DFT results

Crystal, Symmetry, System, Theory, Remark, Result, experiment
C16H11IO, P1, -, PET-OMAD-S+D3(BJ) (machine-learned potential), -, volume per atom 10.3 Å^3/atom, -
MgZn8, I4/mmm, -, LDA, -, volume per atom 14.1 Å^3/atom, -
Mg2FeH6, Fm-3m, -, WC, -, volume per atom 7.1 Å^3/atom, volume 7.38 Å³/atom (diffraction)
BaYAgSe3, Cmcm, -, PBEsol, -, volume per atom 26.0 Å^3/atom, volume 26.36 Å³/atom (diffraction)
FeGaIn, Pmmm, -, LDA, -, "near-Fermi-level density of states (DOS, window half-width ≈ 0.2 eV) 0.722 states/eV per atom; average vF 4.071 10⁵ m/s; largest local magnetic moment (spin contribution) 0.000 μB", -
CsRbAgBi, Amm2, -, HSE06, -, calculated electronic band gap 1.16 eV, -
Hf3TiS4Se4, P-3m1, +1.5% biaxial strain in the (0001) plane, rev-vdW-DF2, -, volume per atom 23.1 Å^3/atom, -
LaAu2Li2, I4/mmm, +0.8% biaxial strain in the (001) plane, PBEsol, -, "near-Fermi-level density of states (DOS, window half-width ≈ 0.2 eV) 0.478 states/eV per atom; E(ε) − E(0) 0.724 meV per atom; mean biaxial stress (tension positive) 0.736 GPa", -
Pd2AuSn, Pmmm, -, r²SCAN-L, doubtful: it includes the strain energy of another functional's geometry, ΔEf -0.29 eV atom⁻¹, -
C3H7NO2, P-1, at 2 GPa, r²SCAN+D3(BJ), -, volume per atom 7.6 Å^3/atom, C3H7NO2 (P-1) at ambient pressure: volume 9.91 Å³/atom (diffraction)
In5GaP4Sb2, Pmm2, +0.8% biaxial strain in the (010) plane, M06-HF, -, calculated electronic band gap 4.95 eV, -
Ti4C3Pb, R-3m, -, RPA@r²SCAN, -, ΔEf -0.77 eV atom⁻¹, -
MnPd8, I4/mmm, spins ferromagnetic, PBEsol, -, calculated electronic band gap 0.00 eV, -
fluorite CaF2, -, -, HSE03, -, average electron effective mass 0.55 m0, -
Fe4Co2PdNi, P4mm, -, PBEsol, -, net magnetization 1.91 μB/atom, -
Ca2SnN2, C2/m, on the lattice of Ca2FeN2, HSE06, "doubtful: the average over energy may be far from the value at the Fermi level itself, and can even change the other way", "near-Fermi-level density of states (DOS, window half-width ≈ 0.2 eV) 0.033 states/eV per atom", -
Bi3Se4, R-3m, -3% biaxial strain in the (0001) plane, r²SCAN+D3(BJ), -, lattice strain perpendicular to the (0001) planes 4.737 %, -
Na5InF8, I-4, -, r²SCAN, "doubtful: differences from other cells or methods may come from unequal k-meshes, smearings or other settings", optical transition energy (median) 15.13 eV, -
Pt3Ni4, R3, -, PET-OMat-S (machine-learned potential), -, volume per atom 13.1 Å^3/atom, -
Kr, Fm-3m, at 8 GPa, r²SCAN+D3(BJ), -, optical transition energy (median) 13.35 eV, -
CB4Cl6O, R3m, at 1 GPa, rVV10, doubtful, reciprocal of the direction-averaged inverse hole effective mass 5.352 m0, -
Sc4CoCu3, Pmm2, -, MACE-MPA-0 (machine-learned potential), -, volume per atom 17.5 Å^3/atom, -
MoP, P-6m2, -1% biaxial strain in the (11-20) plane, HSE06, -, calculated electronic band gap 0.00 eV, "unstrained MoP (P-6m2): band gap 0 eV (a metal, no gap)"
NaC9H7O7, P-1, -1.5% uniaxial strain along [001], r²SCAN, -, lowest optical phonon frequency at Γ (imaginary shown as negative) 55.96 cm^-1; mean electronic dielectric constant ε∞ 2.618; directionally averaged long-wavelength refractive index 1.618, -
TaPt2, Fd-3m, -, EAM (force field), -, bulk elastic modulus 188 GPa, -
TiSi3NbC5, P3m1, "+1% uniaxial strain along [0001], other dimensions held", CHGNet 0.3.0 (machine-learned potential), -, E(ε) − E(0) 0.789 meV per atom; uniaxial stress σ (positive in tension) 2.236 GPa, -
MgHgSn2Sb4, I-4, -, r²SCAN+rVV10, -, volume per atom 34.3 Å^3/atom, -
SeO2, P2_12_12_1, +1.2% shear strain between [100] and [001], MGGAC, doubtful, average electron effective mass 1.63 m0, -
C4H10S, P1, -, MS-PBEl, -, reciprocal of the direction-averaged inverse hole effective mass 4.743 m0, -
BaAgAsO4, P-42c, -, HSE06, -, calculated electronic band gap 3.67 eV, -
Ge2SnSiO8, Pmmm, +1% uniaxial strain along [001], BLYP, -, calculated electronic band gap 1.33 eV, -
Sr2IrCd2, C2/m, -, PBEsol+SOC, -, "near-Fermi-level density of states (DOS, window half-width ≈ 0.2 eV) 0.515 states/eV per atom", -